K2 Nb5 O16 Ta1 (P1)
functional: hybrid DFT (HSE06)
calculated band gap: 4.33 eV

wurtzite beryllium sulfide (P63mc)
functional: hybrid DFT (HSE06)
calculated band gap: 4.67 eV
expt.: BeS (F-43m): band gap 5.5 eV

Mo1 Nb1 Pd1 (P4/nmm), (001) in-plane biaxial strain of +2%
functional: hybrid DFT (HSE06)
calculated band gap: 0.00 eV

barium orthogermanate (I4/mmm), lattice fixed to that of Ba2SnO4
functional: evGW@r2SCAN
calculated band gap: 4.27 eV

ScAu4Sn (F-43m)
functional: DFT (r2SCAN)
calculated band gap: 0.00 eV

Na1 O2 Rh1 (Fd-3m)
functional: DD-r2SCANH
calculated band gap: 3.28 eV
expt.: Na1 O2 Rh1 (R-3m): band gap 1.8 eV (298 K, UV-vis diffuse reflectance)

N2 Sc1 V1 (R-3m)
functional: DFT (PBEsol)
calculated band gap: 0.00 eV

thiophosphoryl fluoride (Pmn21), under an applied pressure of 0.5 GPa
functional: HSE06+D3
calculated band gap: 6.05 eV

calcium nitride chloride (R-3m)
functional: DD-RSH-CAM
calculated band gap: 4.47 eV

In2 La1 Pd1 (Fm-3m)
functional: hybrid DFT (HSE06)
calculated band gap: 0.00 eV

CrAlH6 (R-3)
functional: HSE12s
calculated band gap: 2.96 eV

Ta4NiAl (I422)
functional: LDA (VWN)
calculated band gap: 0.00 eV

K6 O2 S1 (P-31m)
functional: SG4
calculated band gap: 0.98 eV

Al1 Co1 Cu1 W1 (P4mm)
functional: HSE12
calculated band gap: 0.00 eV

Cs2PtF6 (Fm-3m)
functional: HSE12s
calculated band gap: 5.61 eV

In1 Li1 Nb1 Rh1 (F-43m)
functional: PBEsol+DMFT
calculated band gap: 0.54 eV